First-principles data

When orthorhombic Cs2Na2NiPdSe4 (space group Pmm2) is calculated with r²SCAN (remark: doubtful), the mh* (harmonic average over directions) is 2.051 m_e.

We ran HSE06 on orthorhombic Ta3NbW2Ag2 (space group Pmm2) and found that its cell volume per atom is 17.3 Å^3/atom.

When tetragonal TiMnIrPd (space group P42/mmc) is calculated with r²SCAN, the calculated band gap is 0.00 eV.

When tetragonal AgAl3As2Se2 (space group P-4m2) is calculated with HSE06, the lattice parameter a is 3.990 Å, the cell parameter along the c axis is 11.98 Å, the crystal density is 4.324 g/cm^3 and the average nearest-neighbour interatomic distance is 2.465 Å.

We ran rev-vdW-DF2 on rhombohedral PbAs2S4 (space group R-3m) and found that its compression modulus is 43 GPa.

We ran MACE-MPA-0 (machine-learned potential) on BaSbAs (space group P21/m) (+1% uniaxial strain along [001]) and found that its energy difference ΔE with respect to the unstrained lattice is 0.457 meV per atom and its uniaxial stress σ (positive in tension) is 0.446 GPa.

When orthorhombic ZrTi2MoZn2 (space group Cmmm) (-3% uniaxial strain along [001]) is calculated with MACE-MPA-0 (machine-learned potential), the cell volume per atom is 16.7 Å^3/atom.

When cubic Y2AuMg (space group Fm-3m) (+2% biaxial strain in the (111) plane, other dimensions held) is calculated with SCAN, the electronic density of states near the Fermi level (within about 0.2 eV) is 0.701 states/eV per atom and the mean Fermi velocity ⟨vF⟩ is 4.139 10⁵ m/s.

We ran r2SCAN+rVV10 on monoclinic PtSi2O4 (space group P21/c) (-3% uniaxial strain along [100]) and found that its calculated band gap is 1.04 eV.

When tetragonal Os5Sn2Si (space group I4/mmm) is calculated with HSE06 (remark: doubtful: it includes the strain energy of another functional's geometry), the heat of formation is 0.40 eV atom⁻¹.

We ran WC on tetragonal CaIr2In2 (space group I4/mmm) (+3% uniaxial strain along [001]) and found that its electronic density of states near the Fermi level (within about 0.2 eV) is 0.474 states/eV per atom.

When monoclinic La8Pt2Se2TeS3 (space group C2/m) is calculated with LDA, the electronic density of states near the Fermi level (within about 0.4 eV) is 0.705 states/eV per atom.

We ran PBEsol on cubic CrNi2Ga (space group Pm-3m) (remark: not the ground state) and found that its net spin moment is 0.69 μB per atom.

When monoclinic RbVP2O8 (space group C2/m) is calculated with PET-OMAD-S (machine-learned potential) (remark: without LO-TO splitting), the highest optical phonon frequency at Γ is 1203 cm⁻¹.

We ran MACE-MPA-0 (machine-learned potential) on cubic Ta3Os (space group Pm-3n) and found that its cell volume per atom is 16.9 Å^3/atom.

We ran HSEsol on tetragonal Lu4FeZn3 (space group P4/mmm) and found that its calculated band gap is 0.00 eV.

We ran PBEsol on wurtzite-derived beryllium silicon nitride (-1.6% uniaxial strain along [010]) (remark: without LO-TO splitting) and found that its highest optical phonon frequency at Γ is 938 cm⁻¹.

When Ti3STe5 (space group P3m1) is calculated with v2-sregTM, the electronic density of states near the Fermi level (within about 0.2 eV) is 0.465 states/eV per atom.

When ilmenite-type ZnSiO3 (space group R-3) (+2.4% uniaxial strain along [0001]) is calculated with r²SCAN, the calculated band gap is 4.44 eV.

As measured, InS (Pnnm) at ambient pressure has a volume of 23.29 Å³/atom (diffraction). When hexagonal indium monosulfide (space group P63/mmc) (at 8 GPa) is calculated with HSE06+D3, the cell volume per atom is 22.7 Å^3/atom.

We ran HSE06@PBE on orthorhombic Cd4SSe2Te (space group Pmm2) (at 2 GPa) and found that its calculated smallest direct gap is 1.208 eV.

When orthorhombic Fe7Ni (space group Pmmm) (-2% biaxial strain in the (100) plane) is calculated with PBEsol (remark: doubtful), the energy difference ΔE with respect to the unstrained lattice is 4.867 meV per atom.

In experiments on Nb3Au (Pm-3n), the volume is 17.56 Å³/atom (diffraction). When cubic Nb3Au (space group Pm-3n) is calculated with HSE06, the cell volume per atom is 17.6 Å^3/atom.

When HgInN3O6 (space group R3) is calculated with HSE06, the calculated band gap is 2.66 eV.